Simulation summary

compound & space group & case & measured & method & remark & calculated E_g (G0W0) [eV] \\
\hline
rubidium aluminate & Fd3̄m, cubic & - & - & G₀W₀@r²SCAN & - & 6.62 \\
Mg2Te3O8 & C2/c & - & - & G₀W₀@r²SCAN & - & 5.62 \\
ordered Mg₀.₂₅Hg₀.₇₅Te & P4̄3m, cubic & against: CdTe & - & G₀W₀@r²SCAN & - & 0.80 \\
MgCdZn2Se4 & I-4 & - & - & G₀W₀@r²SCAN & - & 2.90 \\
Sn₂Rb₂O₃ & R3̄m, rhombohedral & - & - & G₀W₀@r²SCAN & - & 2.51 \\
Ga₂Sr₃O₆ & I4/mmm, tetragonal & - & - & G₀W₀@r²SCAN & - & 3.47 \\
MgPb₂TeO₆ & Fm3̄m, cubic & - & - & G₀W₀@r²SCAN & - & 4.69 \\
Ge₂SiSe₆ & Ibam, orthorhombic & - & - & G₀W₀@r²SCAN & - & 2.17 \\
ZrSr₂O₄ & Pbam, orthorhombic & - & - & G₀W₀@r²SCAN & - & 5.74 \\
inverse perovskite Sr₃GeO & Pnma, orthorhombic & - & - & G₀W₀@r²SCAN & - & 0.99 \\
Y₂Na₂B₂TeO₁₀ & P2₁/c, monoclinic & - & - & G₀W₀@r²SCAN & - & 6.23 \\
In₂Sr₃P₄ & Pnnm, orthorhombic & atoms: as cut & - & G₀W₀@r²SCAN & - & 1.54 \\
ScY₇O₁₂ & C2/c, monoclinic & - & - & G₀W₀@r²SCAN & - & 6.11 \\
Ba₂HoB₂O₆Cl & P2₁/m, monoclinic & - & - & G₀W₀@r²SCAN & 4f levels left out & 6.85 \\
SnAl₄O₇ & Pmn2₁, orthorhombic & - & - & G₀W₀@r²SCAN & - & 6.08 \\
HfLi₂TeO₆ & R3, rhombohedral & - & band gap = 3.98 eV (powder) & G₀W₀@r²SCAN & - & 5.95 \\
cubic zinc selenide & - & - & band gap = 2.7 eV (zincblende, 298 K) & G₀W₀@r²SCAN & - & 2.81 \\
SrCaC₂O₆ & Pmc2₁, orthorhombic & - & - & G₀W₀@r²SCAN & - & 8.37 \\
γ-Ta₂Ba₄O₉ & P6₃/m, hexagonal & - & - & G₀W₀@r²SCAN & - & 6.20 \\
lithium borocarbide & P6₃/mmc, hexagonal & - & - & G₀W₀@r²SCAN & - & 1.71 \\
cesium dithionate & P6₃mc, hexagonal & - & - & G₀W₀@r²SCAN & - & 8.74 \\
PbSrGeO₄ & P2₁2₁2₁, orthorhombic & - & - & G₀W₀@r²SCAN & - & 5.49 \\
1T-hafnium disulfide & P3̄m1, trigonal & - & band gap = 1.96 eV (indirect) & G₀W₀@r²SCAN & - & 2.13 \\
calcium metaniobate & Pm3̄, cubic & - & - & G₀W₀@r²SCAN & - & 3.41 \\
α-lithium oxide & - & atoms: as cut & band gap = 8.0 eV (single crystal) & G₀W₀@r²SCAN & - & 8.20 \\
BiHgO3 & R3 & - & - & G₀W₀@r²SCAN & - & 1.61 \\
MgCdSe2 & P-4m2 & - & - & G₀W₀@r²SCAN & - & 3.08 \\
CdCaSiSe₄ & Ama2, orthorhombic & - & - & G₀W₀@r²SCAN & - & 3.35 \\
AlYN₂ & Pna2₁, orthorhombic & - & - & G₀W₀@r²SCAN & - & 3.89 \\
ZnTl₂GeTe₄ & I4̄2m, tetragonal & - & - & G₀W₀@r²SCAN & - & 0.92 \\
Na2Ti3O7 & P21/m & - & optical gap = 3.7 eV (pristine, undoped, UV-vis diffuse reflectance) & G₀W₀@r²SCAN & - & 5.31 \\
BiSb₃Te₆ & Pmc2₁, orthorhombic & - & BiSb3Te6 (alloy, R-3m): band gap = 0.17 eV (FTIR absorption edge) & G₀W₀@r²SCAN & - & 0.92 \\